Computed values

compound  symmetry  case  theory  remark  result  expt.
Ag4InGaB2S8  C2  -  SCAN+rVV10  -  calculated smallest direct gap 1.865 eV  -
Cs₂GeCl₃Br  No. 107  -  hybrid DFT (HSE06)  -  calculated smallest direct gap 2.362 eV  -
S₈O  No. 29  at 6 GPa  rev-vdW-DF2  -  calculated smallest direct gap 1.617 eV  -
C₆H₆In₂Br₂Se₄  No. 2  at 1 GPa  HSE06+D3  -  calculated smallest direct gap 3.937 eV  -
ZnSe  P42/mnm  -1.5% biaxial strain in the (100) plane  DFT-PBEsol  -  calculated smallest direct gap 1.396 eV  ZnSe (F-43m): band gap 2.7 eV (p-type)
Rb2Se5  C2/m  on the lattice of K2Se5  DFT-PBEsol  -  calculated smallest direct gap 0.783 eV  -
Pb₆SiS₈  No. 216  -  HSE12  -  calculated smallest direct gap 3.089 eV  -
LiO₂Br  No. 138  (001)-plane biaxial strain: +2.4%, cell clamped out of plane  DFT (LDA)  doubtful: it relaxed to a cell whose proportions differ from the given one's by over 8%  calculated smallest direct gap 1.241 eV  -
ordered MgSn₀.₅Ge₀.₅P₂  No. 82  -  AM05  -  calculated smallest direct gap 1.477 eV  -
K₂LuYF₈  No. 123  -  DFT (r2SCAN)  -  calculated smallest direct gap 7.067 eV  -
K₂TeI₆  No. 87  -  hybrid DFT (HSE06)  -  calculated smallest direct gap 2.511 eV  -
TiZnMgO₄  No. 8  -  hybrid DFT (HSE06)  -  calculated smallest direct gap 4.071 eV; median energy of the optical transitions 8.286 eV  -
Ba₄Ge₃O₁₀  No. 139  cell parameters taken from Ba₄Sn₃O₁₀  hybrid DFT (HSE06)  -  calculated smallest direct gap 1.466 eV  -
ordered Mg₀.₂₅Zn₀.₇₅S₀.₂₅Te₀.₇₅  No. 160  -  mBJ  -  calculated smallest direct gap 1.906 eV  -
C₇H₅Cl₂NO₂  No. 2  cell parameters taken from C₇H₅Br₂NO₂  RS-DDH  -  calculated smallest direct gap 5.292 eV  -
Sn₃BaS₄  No. 65  -  TPSS  doubtful: the gap is so narrow that the bands may be crossed or inverted  calculated smallest direct gap 0.096 eV  -
Se₂S  No. 1  (001)-plane biaxial strain: -3.6%, cell clamped out of plane  r2SCAN+D3(BJ)  -  calculated smallest direct gap 1.367 eV  -
orthorhombic-I ZrO2  Pbca  +3% shear strain between [010] and [001]  evGW@r2SCAN  -  calculated smallest direct gap 5.799 eV  unstrained ZrO2 (monoclinic, P21/c): smallest direct gap 5.3 eV (electron energy loss spectroscopy)
AlSc₄YN₆  No. 156  -  GW (G0W0 from HSE06)  -  calculated smallest direct gap 2.311 eV  -
Ge₄SiC₃  No. 25  at 2 GPa  hybrid DFT (HSE06)  -  calculated smallest direct gap 0.855 eV  -
PbGe₂SeTe₂  No. 139  -  DFT (r2SCAN)  -  calculated smallest direct gap 0.557 eV  -
TaLaMg₂O₆  No. 148  -  DD-r2SCANH  -  calculated smallest direct gap 6.842 eV  -
YBi₂S₄Cl  No. 12  at 1.5 GPa  mBEEF  -  calculated smallest direct gap 2.443 eV  -
C4H7BrINS2  Cc  -4.5% uniaxial strain along [100]  M08-HX  -  calculated smallest direct gap 5.977 eV  -